Within r²SCAN, ZnHgBe2SeTe3 (space group Pmm2) is found to have a Debye temperature Θ_D from the average sound velocity of 242.8 K.

filled beta-cristobalite-type CsTaN2 (space group Fd-3m) was studied in GGA-PBEsol, where its lowest ω_opt(Γ) (< 0 if imaginary) equals -111.3 1/cm, its mean clamped-ion dielectric constant equals 6.450, its directionally averaged long-wavelength refractive index equals 2.540 and its birefringence n_∥ − n_⊥ relative to the optic axis equals 0.000.

D0a Ni3Nb was studied in AM05, where its average volume per atom equals 11.9 Å3/atom. Measurements on it find a volume of 12.44 Å³/atom (diffraction).

Pt4WMoSi6 (space group Pm) was studied in r²SCAN, where its lattice parameter a equals 5.500 Å, its b lattice parameter equals 3.500 Å, its lattice parameter c equals 9.194 Å, its theoretical density equals 11.53 g cm⁻³, its avg. NN distance r_NN equals 2.438 Å and its lattice parameter β (conventional cell) equals 90.05 deg.